DFT results

compound  space group  measured  theory  volume [Å³/atom]
permingeatite (Cu3SbSe4)  -  volume 22.59 Å³/atom (diffraction)  r2SCAN+rVV10  22.3
indium vanadate (InVO4)  Cmcm  volume 13.53 Å³/atom (diffraction)  PBE  14.2
ilmenite sodium antimonate  -  volume 12.92 Å³/atom (diffraction)  optB86b-vdW  13.2
Na2PdBr6  P-31m  -  r2SCAN+rVV10  27.3
CaCd2P2  P-3m1  volume 22.28 Å³/atom (diffraction)  BEEF-vdW  23.1
V-Ru-Pt compound VRuPt  I4_1/amd  -  r2SCAN  14.0
La-Au-Sn compound LaAuSn  P6_3mc  -  r2SCAN  27.4
Na5GdO4  Pmmn  -  r2SCAN  16.2
thallium chromium vanadium chloride TlCrVCl6  C2/m  -  r2SCAN+U  27.1
AlTi3CN3  Pm-3m  -  r2SCAN  9.4
titanium phosphide Ti3P  Cmcm  -  r2SCAN  15.4
Ba2TeBr2Cl  I4/mmm  -  PBE  38.4
hexagonal close-packed osmium  -  volume 13.98 Å³/atom (diffraction)  r2SCAN  14.0
Ba-Cd-Bi compound BaCd2Bi2  I4/mmm  -  r2SCAN  32.8
monoclinic lithium indium chloride  -  -  PBEsol  20.9
Cu2CdGeTe4  I-42m  -  r2SCAN+rVV10  28.2
cesium tantalum telluride CsTaTe3  P6_3/mmc  -  PBE  38.1
Zr-Mn-Co-Ga compound Zr2MnCo2Ga  R-3m  -  r2SCAN  15.2
K3Rh6Ge2Sb4  I4/mmm  -  r2SCAN+rVV10  23.4
K2Ba2V3F12  P3  -  r2SCAN+rVV10  14.3
β-silver bismuth selenide  -  volume 24.77 Å³/atom (diffraction)  HSEsol  23.9
RbAuBr3Cl  C2  -  r2SCAN+rVV10  31.2
Tl3O(NO2)  Pm  -  r2SCAN  21.9
lead scandium oxide PbSc2O4  Cmcm  -  r2SCAN  13.0